DFT-r2SCAN gives ordered Sn$_{0.5}$Ge$_{1.5}$SiN$_4$ [C2/m] an a-axis length of 9.998 Å, a lattice constant b of 5.774 Å and a c of 5.838 Å.
DFT-r2SCAN gives Hf substituting for Ti in TiRh3 [Pm-3m] (1 in 8) an a-axis length of 3.833 Å, an average distance from the dopant site to its 12 nearest neighbors of 2.748 Å and a change in cell volume per atom of 0.990 %.
r²SCAN+rVV10 predicts that Sn2PtSe6 [R-3] has an a-axis length of 6.558 Å, a ρ$_{calc}$ of 6.707 g/cm³ and an average distance from each atom to its closest neighbor of 2.561 Å.
DFT-PBEsol predicts that TiWNiCu [P4mm] has an a-axis length of 2.645 Å and a c of 7.552 Å.
DFT-r2SCAN predicts that Hf$_2$CSb [P6$_3$/mmc] has an a-axis length of 3.424 Å and a c of 13.67 Å.
In the lab, Mg3Nb6O11 (P-3m1) shows a = 6.042, c = 7.468 Å (diffraction). DFT-PBEsol predicts that Mg$_3$Nb$_6$O$_{11}$ [P$\bar{3}$m1] has an a-axis length of 6.019 Å and a c of 7.464 Å.
DFT-PBEsol predicts that Ba$_2$AgZn$_3$Sb$_4$ [P$\bar{4}$m2] has an a-axis length of 4.972 Å and a c of 10.37 Å.
DFT-r2SCAN predicts that Cu substituting for Ag in Sr2Ir3AgSn4 [P-4m2] (1 in 4) has an a-axis length of 4.606 Å, a c of 10.75 Å, an average distance from the dopant site to its 4 nearest neighbors of 2.581 Å and a change in cell volume per atom of -0.674 %.
In experiments on RbTe (Pbam), a = 11.151, b = 5.854, c = 4.821 Å (Rietveld refinement of powder diffraction data, on the paper's own axes). DFT-PBEsol predicts that RbTe [Pbam] has an a-axis length of 5.724 Å, a lattice constant b of 10.91 Å and a c of 4.848 Å.
In experiments on NbPd3 (I4/mmm), a = 3.895, c = 7.913 Å (diffraction). DFT-r2SCAN gives D022 NbPd$_3$ an a-axis length of 11.70 Å and a c of 8.026 Å.
DFT-r2SCAN gives Pt4Ag [I4/m] an a-axis length of 6.368 Å, a c of 3.847 Å, a ρ$_{calc}$ of 18.91 g/cm³, an average distance from each atom to its closest neighbor of 2.757 Å and a mean bond length at the Ag site for 12-fold coordination of 2.811 Å.
DFT-r2SCAN gives a lead atom occupying an aluminum lattice site (PbAl) in SrAl$_2$P$_2$ [P6$_3$/mmc] (1 in 12) an a-axis length of 3.927 Å, a c of 17.35 Å, an average distance from the dopant site to its 4 nearest neighbors of 2.719 Å and a change in cell volume per atom of 1.754 %.
DFT-r2SCAN gives AlGe$_{19}$Si$_4$ [P1] an a-axis length of 7.943 Å, a lattice constant b of 7.950 Å and a c of 10.57 Å.
DFT-r2SCAN predicts that Sc3GeS2 [P-3m1] has an a-axis length of 3.761 Å, a c of 9.260 Å, a ρ$_{calc}$ of 3.975 g/cm³, an average distance from each atom to its closest neighbor of 2.648 Å and a closest atom–atom distance of 2.630 Å.
DFT-r2SCAN gives Al substituting for B in Co2B [I4/mcm] (1 in 8) an a-axis length of 5.004 Å, a c of 4.310 Å, an average distance from the dopant site to its 10 nearest neighbors of 2.257 Å and a change in cell volume per atom of 4.624 %.
DFT-r2SCAN gives a bismuth atom occupying a tellurium lattice site (BiTe) (site 2 of 3) in ordered ZnS$_{0.5}$Te$_{0.5}$ [Cm] (1 in 9) an a-axis length of 7.027 Å, a lattice constant b of 4.058 Å, a c of 20.32 Å, an average distance from the dopant site to its 4 nearest neighbors of 2.620 Å and a change in cell volume per atom of 0.207 %.
DFT-r2SCAN gives a cobalt atom occupying an iridium lattice site (CoIr) in Y$_4$IrIn [F$\bar{4}$3m] (1 in 4) an a-axis length of 13.65 Å, an average distance from the dopant site to its 6 nearest neighbors of 2.784 Å and a change in cell volume per atom of -0.876 %.
DFT-r2SCAN predicts that BaScSi [P4/nmm] has an a-axis length of 4.849 Å, a c of 7.451 Å, a ρ$_{calc}$ of 3.987 g/cm³, an average distance from each atom to its closest neighbor of 3.000 Å and a closest atom–atom distance of 2.767 Å.
DFT-r2SCAN predicts that an arsenic atom occupying a nitrogen lattice site (AsN) (site 1 of 2) in Ta$_4$CN$_3$ [P$\bar{6}$m2] (1 in 12) has an a-axis length of 2.999 Å, a c of 11.68 Å, an average distance from the dopant site to its 6 nearest neighbors of 2.401 Å and a change in cell volume per atom of 4.029 %.
DFT-r2SCAN gives Ga substituting for Zn (site 2 of 4) in Mg3AuZn8 [R3m] (3.12% Ga) an a-axis length of 5.104 Å, a c of 24.99 Å, an average distance from the dopant site to its 6 nearest neighbors of 2.583 Å and a change in cell volume per atom of 0.322 %.
DFT-r2SCAN predicts that ordered Mg$_{0.5}$Cd$_{0.25}$Zn$_{0.25}$O [P3m1] has an a-axis length of 3.325 Å and a c of 10.75 Å.
DFT-r2SCAN predicts that a silver atom occupying a molybdenum lattice site (AgMo) in Mo$_3$Al$_2$C [P4$_1$32] (1 in 12) has an a-axis length of 6.882 Å, an average distance from the dopant site to its 2 nearest neighbors of 2.374 Å and a change in cell volume per atom of 1.075 %.
DFT-r2SCAN gives ordered NbAs$_{0.125}$P$_{0.875}$ [Amm2] an a-axis length of 3.347 Å, a lattice constant b of 6.722 Å and a c of 23.00 Å.
Measurements on AmOCl (P4/nmm) find a = 4, c = 6.78 Å (tetragonal) and a density of 8.95 g/cm³ (X-ray diffraction). DFT-PBEsol predicts that AmOCl [P4/nmm] has an a-axis length of 3.946 Å, a c of 6.682 Å, a ρ$_{calc}$ of 9.402 g/cm³, an average distance from each atom to its closest neighbor of 2.541 Å and a closest atom–atom distance of 2.296 Å.